[DFT (LDA)] CoNi3Ge2Si2 (space group Pm) (remark: doubtful: it includes the strain energy of another functional's geometry): formation energy = -0.5 eV/atom
[rev-vdW-DF2] monoclinic HfZr2S3Te3 (space group No. 8), at 6 gigapascals: volume = 23 Å³/atom
[DFT-r2SCAN] rhombohedral YAgO3 (space group No. 167): refractive index at 589 nm = 1.576, refractive index at 193 nm = 2.319, extinction coefficient at 193 nm = 0.805
[PET-OMAD-S (machine-learned potential)] trigonal Ga2AlAs2Sb (space group No. 156): lowest optical phonon at the zone centre (negative if imaginary) = 31.93 cm⁻¹
[MEAM (force field)] Fe9Co2Ni (space group P4/mmm): elastic constant C44 = 130.3 GPa, Poisson's ratio (Hill average) = 0.331, longitudinal speed of sound in a polycrystal = 5.946 km/s, transverse speed of sound in a polycrystal = 2.988 km/s, elastic Debye temperature = 440.2 K
[DFT-r2SCAN] orthorhombic ordered Zr0.75Ti0.25S2 (space group No. 65): theoretical smallest direct gap = 0.506 eV
[SevenNet-0 (machine-learned potential)] tetragonal W2RuB2 (space group No. 127): lowest optical phonon at the zone centre (negative if imaginary) = 69.77 cm⁻¹
[DD-r2SCANH] Rb2CdTiO4 (space group I-4), on the lattice of K2CdTiO4: theoretical band gap = 6.3 eV
[r2SCAN+D3(BJ)] C12H11Cl3CoN6 (space group P-1), at 1 GPa: largest spin moment on one atom = 2.460 μB
[DFT-PBEsol] orthorhombic Ti6NbAl5 (space group No. 65): volume = 16 Å³/atom
[r2SCAN+D3(BJ)] monoclinic Ti4SnS10 (space group No. 12), +2.4% equibiaxial strain in (001): volume = 21 Å³/atom
[DFT-r2SCAN] orthorhombic In4GaScAs6 (space group No. 25): volume = 28 Å³/atom
[AM05] YGaF6 (space group Fm-3m): formation energy = -3.3 eV/atom
[r2SCAN+SOC] monoclinic LaRuPbSi (space group No. 11), +1% uniaxial strain parallel to [010]: density of states within about 0.2 eV of the Fermi level = 0.380 states/eV per atom
[DFT-PBEsol] orthorhombic PdCu4Mg3Zn (space group No. 42): volume = 14 Å³/atom
[rev-vdW-DF2] TiSe5 (space group Cmcm), +2.4% biaxial strain in the (010) plane: energy relative to the unstrained cell = 10.50 meV/atom, mean in-plane stress, positive in tension = 2.850 GPa
[PBEsol+SOC] orthorhombic Au (space group No. 63): density of states within about 0.2 eV of the Fermi level = 0.318 states/eV per atom, mean Fermi velocity = 11.67 10⁵ m/s, shear modulus (Hill average) = 30.21 GPa, Young's modulus (Hill average) = 85.84 GPa, Poisson's ratio (Hill average) = 0.420, longitudinal speed of sound in a polycrystal = 3.374 km/s; vs experiment: Au (Fm-3m): shear modulus 28.2 GPa (polycrystal); Au (fcc, Fm-3m): Young's modulus 74.5 GPa; Au (phase not stated): Poisson's ratio 0.42 (rolled, annealed), longitudinal speed of sound 3.24 km/s (bulk (plate) velocity)
[r2SCAN+rVV10] Sc6Sn2O (space group P-3m1) (remark: doubtful: it includes the strain energy of another functional's geometry): formation energy = -1.2 eV/atom
[DFT (LDA)] orthorhombic CaLaIrAu (space group No. 38) (remark: doubtful: it includes the strain energy of another functional's geometry): formation energy = -0.7 eV/atom
[r2SCAN+rVV10] orthorhombic ordered W0.5Mo0.5Te2 (space group No. 38): volume = 26 Å³/atom
[r2SCAN+D3(BJ)] 6R-TaS2, -0.8% uniaxial strain parallel to [1-100]: volume = 19 Å³/atom; vs experiment: unstrained TaS2 (Fmm2): volume 35.06 Å³/atom (diffraction)
[r2SCAN+D3(BJ)-ATM] tetragonal Ba2Pt2Pd2P3 (space group No. 119): theoretical band gap = 0.0 eV
[DFT-HSE06] tetragonal Ti4MnAg3 (space group No. 123) (remark: doubtful: it includes the strain energy of another functional's geometry): formation energy = 0.1 eV/atom
[PET-OMat-S (machine-learned potential)] trigonal Ba3FeNb2O9 (space group No. 164): shear modulus (Hill average) = 54.35 GPa, Young's modulus (Hill average) = 140.4 GPa, elastic constant C11 = 201.4 GPa, elastic constant C12 = 73.68 GPa, elastic constant C13 = 60.79 GPa, elastic constant C33 = 216.1 GPa
[DFT-HSE06] CsMnBr3 (space group P63/mmc), -2% biaxial strain in the (0001) plane (remark: not the ground state): largest spin moment on one atom = 4.614 μB; vs experiment: unstrained CsMnBr3 (CsNiCl3 type, P63/mmc): ordered moment 3.5 μB (for Mn, 4.5 K)
[PET-OMat-S (machine-learned potential)] trigonal CoNiCu9Al (space group No. 156) (remark: without LO-TO splitting): highest zone-center phonon frequency = 301 cm-1
[DFT-HSE06] KH (space group Fm-3m): theoretical band gap = 4.5 eV
[DFT-HSE06] rhombohedral Cs6BiSbS6 (space group No. 160): theoretical smallest direct gap = 3.066 eV, median energy of the optical transitions = 6.914 eV
[PET-OMAD-S (machine-learned potential)] tetragonal ordered LuSe0.8S0.2 (space group No. 139): lowest optical phonon at the zone centre (negative if imaginary) = 23.89 cm⁻¹
[rVV10] monoclinic C3H3BrN2S3 (space group No. 11): volume = 16 Å³/atom
[vdW-DF-C09] orthorhombic Ca2Ir2Al (space group No. 71), +1.5% [001] uniaxial strain, lateral dimensions fixed: density of states within about 0.2 eV of the Fermi level = 0.461 states/eV per atom
[HSE06+D3] triclinic C4H6Cl10Ge4 (space group No. 2), -1% uniaxial strain parallel to [010]: volume = 21 Å³/atom